[SCAN+rVV10] hexagonal Sn2Ni3Cu3 (P-6m2, hexagonal), periodic 1/1 multilayer: volume = 13.0 Å³ per atom
[TPSS] orthorhombic Li4SiGeTe6 (Pmm2, orthorhombic), periodic 1/1 multilayer: volume = 30.3 Å³ per atom
[MACE-MPA-0 (machine-learned potential)] Ni3Pd3Cd2 (P-3m1), 2 + 2 superlattice: volume = 15.0 Å³ per atom
[r²SCAN] orthorhombic Pd2V (Immm, orthorhombic): volume = 14.1 Å³ per atom [experimental value: volume 14.18 Å³/atom (diffraction)]